According to HSE06, Li₄MnO₁₆P₄V₃ (Pm) has a calculated band gap of 3.94 eV.
At the GW (G₀W₀@r2SCAN) level, ZrS2 (R-3m) shows a calculated band gap of 1.88 eV. In experiments on ZrS2 (1T, P-3m1), the band gap is 1.7 eV.
According to r2SCAN, AlB₂Ca₂Rh₅ (P4/mbm) has a calculated band gap of 0.00 eV.
At the r2SCAN level, Np3CmO8 (R-3m) shows a calculated band gap of 0.20 eV.
According to HSE06, BiRbS₂ (R3m) has a calculated band gap of 2.02 eV. In experiments on BiRbS2 (R-3m), the band gap is 1.36 eV (300 K, thermal gap).
According to HSE06, CsFe₂O₁₈P₆ (C2/m) has a calculated band gap of 0.00 eV.
At the HSE06 level, NpO₆TlW (C2/m) shows a calculated band gap of 1.99 eV.
According to r2SCAN, AgPd₃Y₄ (Pmm2) has a calculated band gap of 0.00 eV.
According to HSE06, Cs2LiCuCl4 (Fddd) has a calculated band gap of 4.44 eV.
According to r2SCAN, ScMgZnIn (Pmmm) has a calculated band gap of 0.00 eV.
At the HSE06 level, BaCo3O6 (C2/m) shows a calculated band gap of 2.71 eV.
According to HSE06, Eu₂N₂Pt (I4/mmm) has a calculated band gap of 0.00 eV.
At the r2SCAN level, AgAl₄Ge₂Y (R3̄m) shows a calculated band gap of 0.00 eV.
According to HSE06, Cs3LaSm2Te6 (C2/m) (remark: 4f levels left out) has a calculated band gap of 1.99 eV.
According to HSE06, Cu3Co(PO4)4 (Pm) has a calculated band gap of 1.26 eV.
At the HSE06 level, BrI₄Tl₅ (Immm) shows a calculated band gap of 2.57 eV.
At the HSE06 level, rock-salt AgBr (Fm3̄m) shows a calculated band gap of 2.03 eV. When AgBr (Fm-3m) is measured, the band gap is 2.68 eV.
According to HSE06, AgAmBr₆ (C2/m) has a calculated band gap of 0.51 eV.
According to HSE06, BeF₆Li₂Na (C2/c) has a calculated band gap of 4.00 eV.
At the HSE06 level, FePt₂Zn (P4/mmm) shows a calculated band gap of 0.00 eV.
At the HSE06 level, Cs2TlCaCl5 (P4/mmm) shows a calculated band gap of 4.58 eV.
According to HSE06, AlGe₂LaZn (P3m1) has a calculated band gap of 0.00 eV.
According to r2SCAN+U, As₂CrO₇Zn (P2₁/c) has a calculated band gap of 0.92 eV.
At the HSE06 level, Dy₃NSe₃ (Pnma) (remark: 4f levels left out) shows a calculated band gap of 1.95 eV.
According to HSE06, TlCr3Se5 (C2/m) has a calculated band gap of 1.16 eV.
According to r2SCAN, MnRb₂S₆Sc₂ (C2/m) has a calculated band gap of 0.94 eV.
According to HSE06, C12H16Cl2N4Ni (P21/c) has a calculated band gap of 4.32 eV.
At the r2SCAN level, Al₃Ti₁₂Zn (P4/mmm) shows a calculated band gap of 0.00 eV.
At the r2SCAN level, BiKO₄Ti (P2₁/c) shows a calculated band gap of 2.83 eV.
According to HSE06, CaO₅TeZn (C2/c) has a calculated band gap of 3.82 eV.
According to HSE06, melilite-type Be₂GeO₇Pr₂ (remark: 4f levels left out) has a calculated band gap of 6.09 eV.
According to r2SCAN, Sr2ZnGaN (P21/m) has a calculated band gap of 0.00 eV.